First-principles data

formula; symmetry; case; measured; functional; remark; result
BaTl2; P63/mmc, #194; (0001) in-plane biaxial strain of +1.5%, no out-of-plane cell relaxation; -; LDA; doubtful; average DOS within approximately ±0.2 eV of the Fermi level 0.172 states/eV per atom
gamma-ZrH; P42/mmc; at 6 GPa; -; LDA; -; "average DOS within approximately ±0.2 eV of the Fermi level 0.507 states/eV per atom; mean Fermi speed 3.902 10⁵ m/s"
GaAlNAs; P3m1, #156; -; -; r2SCAN; doubtful; average DOS within approximately ±0.2 eV of the Fermi level 0.118 states/eV per atom
L12 Pd3Au; -; (110) in-plane biaxial strain of +2%, no out-of-plane cell relaxation; -; PW91; -; average DOS within approximately ±0.2 eV of the Fermi level 1.355 states/eV per atom
TiTaAl4; Amm2, #38; uniaxial strain ε = -3% along [010]; -; PBEsol; -; "average DOS within approximately ±0.2 eV of the Fermi level 0.430 states/eV per atom; energy relative to the unstrained structure 7.927 meV atom⁻¹; tension-positive uniaxial stress -5.291 GPa"
TaMnB2; Amm2; +1.5% biaxial strain in the (010) plane, other dimensions held; -; PW91; -; "average DOS within approximately ±0.2 eV of the Fermi level 0.555 states/eV per atom; mean Fermi speed 2.941 10⁵ m/s; spin polarization P close to the Fermi level 34.91 %; highest spin moment of any atom 1.786 μ_B"
MnRh6Co; P-6m2; -2.4% uniaxial strain along [1-100]; -; PBE; -; "average DOS within approximately ±0.2 eV of the Fermi level 1.406 states/eV per atom; spin polarization P close to the Fermi level -21.12 %; highest spin moment of any atom 2.991 μ_B; energy relative to the unstrained structure 7.907 meV atom⁻¹; tension-positive uniaxial stress -7.771 GPa"
Au3Ag2In2Sn2; Imm2, #44; (100) in-plane biaxial strain of -2.25%, no out-of-plane cell relaxation; -; PBE; -; "average DOS within approximately ±0.2 eV of the Fermi level 0.341 states/eV per atom; energy relative to the unstrained structure 12.34 meV atom⁻¹; mean biaxial stress (tension positive) -3.938 GPa"
Co3NiGeSi3; R3, #146; -; -; revTPSS; -; average DOS within approximately ±0.2 eV of the Fermi level 0.391 states/eV per atom
Nb4VC2N3; P-6m2, #187; uniaxial strain ε = -1.5% along [11-20]; -; LDA; -; average DOS within approximately ±0.2 eV of the Fermi level 0.485 states/eV per atom
TiTaCSi; R3m, #160; -; -; LDA; -; "average DOS within approximately ±0.2 eV of the Fermi level 0.593 states/eV per atom; mean Fermi speed 4.324 10⁵ m/s"
SnGa; Aem2, #39; -; -; PBE; -; average DOS within approximately ±0.2 eV of the Fermi level 0.417 states/eV per atom
Re2AgAl; P4/mmm, #123; -; -; r2SCAN; -; "average DOS within approximately ±0.2 eV of the Fermi level 0.900 states/eV per atom; mean Fermi speed 4.223 10⁵ m/s"
ZrNi3; Pm-3m; -; -; LDA; doubtful: the average over energy may be far from the value at the Fermi level itself, and can even change the other way; "average DOS within approximately ±0.2 eV of the Fermi level 0.997 states/eV per atom; mean Fermi speed 1.247 10⁵ m/s"
Ni3Al4; C2/m, #12; -; -; LDA; -; average DOS within approximately ±0.2 eV of the Fermi level 0.493 states/eV per atom
Sn2C; I41/amd, #141; -; -; PBEsol; -; average DOS within approximately ±0.2 eV of the Fermi level 0.319 states/eV per atom
Nb2CN; Imm2, #44; -; -; LDA; -; "average DOS within approximately ±0.2 eV of the Fermi level 0.516 states/eV per atom; mean Fermi speed 3.400 10⁵ m/s"
L12 Fe3Ge; -; -; ordered moment = 2.2 μB (for Fe, by magnetisation measurements); MS2; -; "average DOS within approximately ±0.2 eV of the Fermi level 0.551 states/eV per atom; mean Fermi speed 3.011 10⁵ m/s; spin polarization P close to the Fermi level -25.69 %; highest spin moment of any atom 2.208 μ_B"
WVSi2; Pmm2; +2.4% biaxial strain in the (010) plane; -; r2SCAN+rVV10; -; "average DOS within approximately ±0.2 eV of the Fermi level 0.503 states/eV per atom; mean Fermi speed 4.062 10⁵ m/s; energy relative to the unstrained structure 6.211 meV atom⁻¹; mean biaxial stress (tension positive) 3.440 GPa"
TaW2MoN4; P3m1, #156; -; -; r2SCAN; -; average DOS within approximately ±0.2 eV of the Fermi level 0.683 states/eV per atom
Ta2Nb3C5; R-3m; on the lattice of Ta2Nb3N5; -; r2SCAN+D3(BJ)-ATM; -; average DOS within approximately ±0.2 eV of the Fermi level 0.323 states/eV per atom
TiCu; P-6m2, #187; P = 1.5 GPa; -; WC; -; "average DOS within approximately ±0.2 eV of the Fermi level 1.142 states/eV per atom; mean Fermi speed 2.778 10⁵ m/s"
CaMnAsBr; Pmm2, #25; -; -; LDA; not the ground state; "average DOS within approximately ±0.2 eV of the Fermi level 0.198 states/eV per atom; mean Fermi speed 2.800 10⁵ m/s; spin polarization P close to the Fermi level -21.70 %; highest spin moment of any atom 4.728 μ_B"
Au2In; P63/mmc, #194; -; -; LDA; -; average DOS within approximately ±0.2 eV of the Fermi level 0.299 states/eV per atom
MnP-type FeAs; Pnma; +2.4% biaxial strain in the (010) plane, other dimensions held; -; WC; doubtful; average DOS within approximately ±0.2 eV of the Fermi level 0.289 states/eV per atom
TiAl (titanium monoaluminide); P4/nmm, #129; [100] axis strained by -1.5%, remaining dimensions unchanged; -; r2SCAN; -; "average DOS within approximately ±0.2 eV of the Fermi level 0.889 states/eV per atom; energy relative to the unstrained structure 2.751 meV atom⁻¹; tension-positive uniaxial stress -3.388 GPa"
TiSSe; -; sheet; -; PW91; -; average DOS within approximately ±0.2 eV of the Fermi level 0.204 states/eV per atom
Zr2S2SeTe; P3m1, #156; -; -; PBE; -; average DOS within approximately ±0.2 eV of the Fermi level 0.245 states/eV per atom
CaMg2Pb; P4/mmm; on the lattice of SrMg2Pb; -; r2SCAN; -; "average DOS within approximately ±0.2 eV of the Fermi level 0.474 states/eV per atom; mean Fermi speed 7.197 10⁵ m/s"
ZnB4Ge; Pmmm; at 3 GPa; -; LDA; -; average DOS within approximately ±0.2 eV of the Fermi level 0.196 states/eV per atom
NiSi (nickel monosilicide); P63/mmc, #194; initialized in the wurtzite phase; -; PBEsol; -; "average DOS within approximately ±0.2 eV of the Fermi level 0.501 states/eV per atom; mean Fermi speed 6.831 10⁵ m/s"
Hf3CN2; Immm, #71; cell parameters taken from Ti3CN2; -; SCAN; -; average DOS within approximately ±0.2 eV of the Fermi level 0.204 states/eV per atom